DFT results

crystal; space group; theory; calculated band gap [eV]; observed
half-Heusler LiMgP; No. 216; GW (G₀W₀@r2SCAN); 2.74; band gap 2.3 eV (cubic MgAgAs type (C1b, half-Heusler), powder, 300 K, UV-Vis diffuse reflectance)
tetragonal SrLa2Se4; No. 122; G0W0 with spin-orbit coupling; 3.06; -
orthorhombic ZrNi2Zn3; No. 44; r2SCAN; 0.00; -
AgCuGeSe3; Cc; HSE06; 0.45; -
orthorhombic Ag2SnSe2S; No. 36; HSE06+D3; 0.91; -
Pb3ZnNb2O9; Cm; DD-r2SCANH with spin-orbit coupling; 3.86; -
rhombohedral Zr5CN4; No. 166; HSE06; 0.00; -
orthorhombic Cs2CoSiO4; No. 36; HSE06; 4.29; -
triclinic CaAs2P; No. 2; HSE06; 0.17; -
Ba16Zr3Ti12IrO48; R3m; HSE06; 1.58; -
cubic caesium hexafluoroaluminate; -; HSE06; 8.76; -
orthorhombic NaInS2; No. 33; an optimally tuned hybrid with spin-orbit coupling; 3.99; NaInS2 (R-3m): band gap 2.3 eV